{"compound": "GaInSTe₂", "space_group": "Cc, monoclinic", "system": "-1.5% (001) biaxial strain", "method": "DFT-PBEsol", "remark": "without LO-TO splitting", "highest Γ-point phonon frequency [cm-1]": 361}
{"compound": "Rh₄YMg", "space_group": "F4̄3m, cubic", "method": "DFT-PBEsol", "bulk modulus B_0 [GPa]": 172}
{"compound": "VTi₂CN₂", "space_group": "Imm2, orthorhombic", "method": "HSE03", "theoretical E_g [eV]": 0.00}
{"compound": "CuRhIr₂", "space_group": "Pmm2, orthorhombic", "system": "keeping the Ir₂RhPt lattice", "method": "DFT-r2SCAN", "resistivity ρ at 300 K [micro-ohm cm]": 17.2}
{"compound": "CdMg₃O₂S₂", "space_group": "C2, monoclinic", "method": "DFT-HSE06", "theoretical direct gap E_g,dir [eV]": 3.062}
{"compound": "HgGaCl", "space_group": "P3m1", "method": "DFT (LDA)", "electron effective mass [m_e]": 0.32}
{"compound": "Cd₃Hg₃S₅Se", "space_group": "P3m1, trigonal", "method": "DFT-PBEsol", "frequency of the lowest Γ-point optical mode (negative values denote imaginary frequencies) [cm-1]": 18.42, "average lattice thermal conductivity at room temperature [W/m·K]": 1.385, "phonon thermal conductivity perpendicular to the c-axis at room temperature [W/m·K]": 1.734, "isotropic average of the lattice thermal conductivity tensor at room temperature in the absence of isotopic disorder [W/m·K]": 1.415}
{"compound": "zinc monoselenide", "system": "uniaxial strain ∥ [001]: -1.5%", "method": "r2SCAN+D3(BJ)-ATM", "remark": "without LO-TO splitting", "highest Γ-point phonon frequency [cm-1]": 210, "experiment": "unstrained ZnSe (zincblende, F-43m): highest zone-centre phonon = 207 cm⁻¹ (Raman scattering)"}
{"compound": "Sr₂SbSnP", "space_group": "P2₁/m, monoclinic", "method": "PET-MAD-S 1.6 (machine-learned potential)", "polycrystalline shear modulus in the Voigt-Reuss-Hill approximation [GPa]": 14.40, "Hill-averaged Young's modulus [GPa]": 37.96, "isotropic Poisson ratio (VRH)": 0.318, "v_L (polycrystal) [km/s]": 3.501, "transverse acoustic velocity v_T in polycrystalline form [km/s]": 1.807, "Debye characteristic temperature from elastic data [K]": 186.6}
{"compound": "AuSiAs", "space_group": "R3m", "system": "-3% uniaxial strain along [11-20]", "method": "DFT-PBEsol", "average volume per atom [A^3/atom]": 21.7}
{"compound": "PoCl", "space_group": "C2/m, monoclinic", "system": "+2.25% (001) biaxial strain", "method": "r2SCAN+D3(BJ)", "theoretical E_g [eV]": 0.58}
{"compound": "Mo₂Ta₂CN₃", "space_group": "Pmm2, orthorhombic", "method": "SCAN", "DOS near E_F (about ±0.2 eV) [states/eV per atom]": 0.340}
{"compound": "Hg₆MgSe₅Te₂", "space_group": "R3m, rhombohedral", "method": "DFT-r2SCAN", "theoretical E_g [eV]": 0.00}
{"compound": "MgZn3Se2Te2", "space_group": "P3m1", "method": "PET-OMat-S+D3(BJ) (machine-learned potential)", "remark": "without LO-TO splitting", "highest Γ-point phonon frequency [cm-1]": 317}
{"compound": "CuWNi₂", "space_group": "P4/mmm, tetragonal", "method": "SCAN", "average volume per atom [A^3/atom]": 11.8}
{"compound": "AlGa₃P₂Sb₂", "space_group": "P3m1, trigonal", "method": "DFT-PBEsol", "DOS near E_F (about ±0.2 eV) [states/eV per atom]": 0.050}